We ran HSE06 on Ir2Cu2Pt in C2/m and found that its volume is 13.6 Å³ per atom.

When Hf<sub>2</sub>InC in R-3m is calculated with SCAN+rVV10, the volume is 17.1 Å³ per atom.

When BaMg2Sb2 (P-3m1) is measured, the volume is 31.92 Å³/atom (diffraction). When BaMg<sub>2</sub>Sb<sub>2</sub> in Fddd is calculated with PET-OMAD-S (machine-learned potential), the volume is 32.4 Å³ per atom.

We ran PBEsol on ordered KIBr<sub>0.5</sub>Cl<sub>0.5</sub> in P1 and found that its volume is 38.3 Å³ per atom.